Simulation summary

With HSE06, we obtain for monoclinic Cu₃In₂AlO₆ [C2/m, No. 12] a calculated min. direct gap of 2.177 eV. Calculations on tetragonal AgSc₂AsSe₂ [I-4m2, No. 119] with HSE06 yield a formation enthalpy of -1.1 eV/atom. Calculations on orthorhombic Hf₂ScMn₃Ge₃ [Amm2, No. 38] with r²SCAN yield an average volume per atom of 17 Å3/atom. With LDA, we obtain for AgSF6 [Fm-3m] a calculated energy band gap of 0.0 eV. With PBEsol, we obtain for orthorhombic CdSnPAs [I2₁2₁2₁, No. 24] (-1% biaxial strain in the (100) plane) a softest optical mode frequency at q = 0 (negative if unstable) of 45.33 1/cm. With MS-PBEl, we obtain for monoclinic NbB [P2₁/m, No. 11] a near-Fermi-level density of states (DOS, window half-width ≈ 0.4 eV) of 0.238 states/eV per atom. With PBEsol, we obtain for moganite (SiO₂) (+0.5% biaxial strain in the (010) plane) an average volume per atom of 13 Å3/atom. As measured, unstrained SiO2 (C2/c) has a volume of 12.67 Å³/atom (298 K, diffraction). With r²SCAN, we obtain for cubic MgTe [Fm-3m, No. 225] (+0.5% biaxial strain in the (001) plane) a volumetric mass density of 4.770 g/cm³, an avg. NN distance rNN of 2.963 Å, a shortest Mg–X distance (X in the first shell) of 2.963 Å, a d_max from Mg to its first coordination shell of 2.987 Å and a lattice strain Δd/d0 of the (001) planes of -0.292 %. In experiments on unstrained MgTe (wurtzite, P63mc), the density is 3.86 g/cm³ (calculated density). With r²SCAN, we obtain for tetragonal CdSn₃ [I4/mmm, No. 139] (on the lattice of InSn3) a Drude plasma energy ħω_p averaged over directions of 8.742 eV, a ħω_p,ab of 8.406 eV, a free-carrier plasma energy in the c direction of 9.378 eV, a ⟨ρλ⟩ (orientational average) of 8.311 10⁻¹⁶ Ω m², a ρ0λ within the basal plane of 8.972 10⁻¹⁶ Ω m² and a ρ0λ along c of 7.245 10⁻¹⁶ Ω m². With PET-OMat-S (machine-learned potential), we obtain for hexagonal CSi₃ [P-6m2, No. 187] (remark: without LO-TO splitting) a highest Γ-point phonon frequency of 753 1/cm. Calculations on tetragonal LiMn₂GaO₄ [I-42m, No. 121] with PBEsol (remark: not the ground state) yield an average volume per atom of 12 Å3/atom. Calculations on rhombohedral Ca₂PCl [R-3m, No. 166] with GLLB-SC yield a CBM effective mass of 0.50 m_0. With HSE12s, we obtain for orthorhombic ordered Cd₀.₄Hg₀.₆S₀.₆Se₀.₄ [Imm2, No. 44] a CBM effective mass of 0.08 m_0. With PBEsol, we obtain for SrAgP [P63/mmc] (remark: without LO-TO splitting) a highest Γ-point phonon frequency of 254 1/cm. With HSE06, we obtain for rhombohedral CsAsSTe [R3m, No. 160] a calculated min. direct gap of 2.021 eV and a directional harmonic mean hole mass ⟨1/mh*⟩⁻¹ of 0.504 m_0. Calculations on cubic ordered Zr₀.₇₅Ti₀.₂₅O₂ [P-43m, No. 215] (+1.6% biaxial strain in the (001) plane, other dimensions held) with PBEsol yield an εs of 33. With HSE06, we obtain for tetragonal B₄P₂BiSb [P-4m2, No. 115] (remark: doubtful) a CBM effective mass of 0.28 m_0. Calculations on CsPSSe2 [Immm] (-1.6% uniaxial strain along [100]) with HSE06 yield a d_max from S to its first coordination shell of 2.142 Å and an average Poisson strain of 0.205 %. Calculations on AgCo7 [P4/mmm] with r²SCAN+rVV10 yield a formation enthalpy of 0.1 eV/atom. Calculations on trigonal SrGe₂Te₃ [P-3m1, No. 164] with PBEsol yield a formation enthalpy of -0.6 eV/atom. Calculations on monoclinic ordered Hg₀.₂₅Zn₀.₇₅Te₀.₂₅Se₀.₇₅ [Pm, No. 6] with Stillinger-Weber (force field) yield an average volume per atom of 25 Å3/atom. With rMS-RPBEl, we obtain for L12 AlCu₃ [Pm-3m, No. 221] (at 3 GPa) a calculated energy band gap of 0.0 eV. Calculations on GaP [P42/mnm] with r²SCAN yield an average volume per atom of 21 Å3/atom. Experimentally, GaP (F-43m) has a volume of 20.24 Å³/atom (diffraction). Calculations on CuSnBi [F-43m] with PBEsol yield a softest optical mode frequency at q = 0 (negative if unstable) of 87.91 1/cm. Calculations on cubic ordered AlSb₀.₂₅As₀.₇₅ [P-43m, No. 215] with r²SCAN yield a volumetric mass density of 3.859 g/cm³, an avg. NN distance rNN of 2.499 Å, a unit cell dimension a of 5.804 Å, a mean As–neighbor distance (4 nearest neighbors) of 2.484 Å and a mean Sb–neighbor distance (4 nearest neighbors) of 2.605 Å. With PET-OMAD-S (machine-learned potential), we obtain for Ruddlesden-Popper Ba2SnO4 [I4/mmm] (+0.5% uniaxial strain along [001]) an average volume per atom of 16 Å3/atom. Experimentally, unstrained Ba2SnO4 (I4/mmm) has a volume of 16.17 Å³/atom (diffraction). With r²SCAN+SOC, we obtain for NiAs-type ScTe [P63/mmc] (+3% uniaxial strain along [11-20]) a near-Fermi-level density of states (DOS, window half-width ≈ 0.2 eV) of 0.792 states/eV per atom, a strain energy per atom of 4.612 meV per atom and a uniaxial stress (+ tensile, − compressive) of 1.580 GPa. With GFN1-xTB (tight binding), we obtain for trigonal Sn₄Si₃C [P3m1, No. 156] an average volume per atom of 23 Å3/atom. Calculations on trigonal Pb₃SrNb₂O₉ [P-3m1, No. 164] with PBEsol yield a softest optical mode frequency at q = 0 (negative if unstable) of -144.2 1/cm, a one-third of the trace of the high-frequency dielectric tensor of 5.481, a n_avg (long-wavelength limit, mean over directions) of 2.341 and a Δn (ne − no) of -0.425. With r²SCAN, we obtain for BaSrScNbO6 [Cm] (remark: doubtful) a CBM effective mass of 0.72 m_0. Calculations on HfTi2S3Se3 [P3m1] with rev-vdW-DF2 yield a near-Fermi-level density of states (DOS, window half-width ≈ 0.2 eV) of 0.206 states/eV per atom. With HISS, we obtain for orthorhombic ScAgGa [Cmcm, No. 63] an average volume per atom of 19 Å3/atom.